Simulation summary

r2SCAN meta-GGA gives CsZn2AlTe4 [C222, no. 21] a volume of 33 Å³ per atom.

r2SCAN meta-GGA gives Tm6AuSiN2 [Fm-3m] a volume of 20 Å³ per atom.

r2SCAN meta-GGA predicts that Mn4Ni4As3P [P-43m, no. 215] has a volume of 14 Å³ per atom.

r2SCAN+U+rVV10 predicts that Co2(PO4)Cl [I4_1/amd, no. 141] has a volume of 13 Å³ per atom. When Co2(PO4)Cl (C2/c) is measured, the volume is 13.02 Å³/atom (diffraction).